{"compound": "HfZrO4", "space_group": "Pc", "system": "(010)-oriented surface, 5.0 Å slab", "method": "DFT-PBEsol", "calculated lowest direct band-gap energy E_dir [eV]": 3.504}
{"compound": "Sn3SSe5", "space_group": "Cm", "system": "ultrathin sheet, layer count 1", "method": "DFT (LDA)", "calculated lowest direct band-gap energy E_dir [eV]": 0.725, "expt.": "bulk Sn3SSe5 (alloy, P-3m1): optical gap = 1.41 eV (300 K, piezoreflectance)"}
{"compound": "Bi2Sb2Se3Te3", "space_group": "Pm", "system": "sheet, 2 layers", "method": "HSE06@PBE", "calculated lowest direct band-gap energy E_dir [eV]": 0.668}
{"compound": "BaSeS3", "space_group": "P2_1/m", "system": "(100)-oriented surface, 16.3 Å slab", "method": "HSE06@PBE", "calculated lowest direct band-gap energy E_dir [eV]": 2.072}